Sb3GaN4 (No. 156), on the lattice of In3GaN4; hybrid DFT (HSE06); calculated band gap: 0.00 eV
2H-ScCuO2; DFT (r2SCAN); volume: 12.8 Å³ per atom; vs experiment: volume = 12.78 Å³/atom (200 K, diffraction)
NbPt2Se6 (No. 12); rev-vdW-DF2; volume: 22.7 Å³ per atom
TeO2 (No. 15), +1.5% shear strain between [100] and [010]; DFT (LDA); calculated smallest direct gap: 3.271 eV; vs experiment: unstrained TeO2 (alpha-TeO2 (paratellurite), P41212): smallest direct gap = 3.79 eV (powder, diffuse reflectance spectroscopy)
C4H4S2 (No. 4); DFT (LDA); electron effective mass: 2.89 electron masses
C6H6N2O2Te (No. 2), -2% biaxial strain in the (001) plane; rVV10; calculated band gap: 1.97 eV
Fe2NiSn (No. 123); DFT (PBEsol); calculated band gap: 0.00 eV
Zr2RuCo (No. 166); DFT (PBEsol) (remark: not the ground state); density of states within about 0.4 eV of the Fermi level: 0.763 states/eV per atom; largest spin moment on one atom: 0.622 μB
Ba2MnSe4 (I4/mmm); BEEF-vdW (remark: not the ground state; doubtful: it includes the strain energy of another functional's geometry); formation energy: -1.32 eV per atom
VAl2Fe (No. 67); DFT (PBEsol); formation energy: -0.16 eV per atom
C5H12N2S (No. 14), at 1 GPa; DFT (LDA); electron effective mass: 3.10 electron masses
C18H12N2O2 (C2); DFT (LDA); calculated band gap: 2.77 eV
NbCu2 (No. 139); MS2; formation energy: 0.07 eV per atom
Mg4PdAg2 (No. 166); PET-OMat-S (machine-learned potential); elastic constant C44: 23.75 GPa; Poisson's ratio (Hill average): 0.320; longitudinal speed of sound in a polycrystal: 4.159 km/s; transverse speed of sound in a polycrystal: 2.141 km/s; elastic Debye temperature: 264.6 K
Cs3Cl2Br (No. 187); PET-OMat-S (machine-learned potential); shear modulus (Hill average): 4.49 GPa; Young's modulus (Hill average): 11.89 GPa; elastic constant C11: 15.44 GPa; elastic constant C12: 9.34 GPa; elastic constant C13: 7.47 GPa; elastic constant C33: 23.64 GPa
hunchunite (Au2Pb), -1% biaxial strain in the (001) plane; DFT (r2SCAN); energy relative to the unstrained cell: 1.660 meV/atom; mean in-plane stress, positive in tension: -1.191 GPa
LiF2H (No. 166), +4.5% biaxial strain in the (11-20) plane; GW (G0W0@PBEsol); calculated band gap: 12.22 eV
rock salt YN, +2.25% shear strain between [001] and [110]; DFT (r2SCAN); energy relative to the unstrained cell: 3.049 meV/atom; shear stress: 2.960 GPa
TiMoAl6 (No. 67), at 8 GPa; DFT (PBEsol); density of states within about 0.4 eV of the Fermi level: 0.288 states/eV per atom
Ca2NiN2 (No. 139), +1.2% shear strain between [001] and [110]; DFT (r2SCAN); largest spin moment on one atom: 1.073 μB; energy relative to the unstrained cell: 0.250 meV/atom; shear stress: 0.436 GPa
UCdO4 (No. 65); SCAN; calculated band gap: 2.31 eV
RuCo3GeSi3 (No. 146); DFT (r2SCAN) (remark: doubtful: it includes the strain energy of another functional's geometry); formation energy: -0.39 eV per atom
Ge2SnSSe2 (No. 5), C2 order with 56% unlike pairs; OFR2 (remark: doubtful: it includes the strain energy of another functional's geometry); formation energy: -0.25 eV per atom
NaInS2 (No. 166); DFT (PBEsol); lowest optical phonon at the zone centre (negative if imaginary): 121.0 cm⁻¹; mean electronic relative permittivity: 6.009; long-wavelength refractive index (mean over directions): 2.451; birefringence (extraordinary less ordinary index): -0.361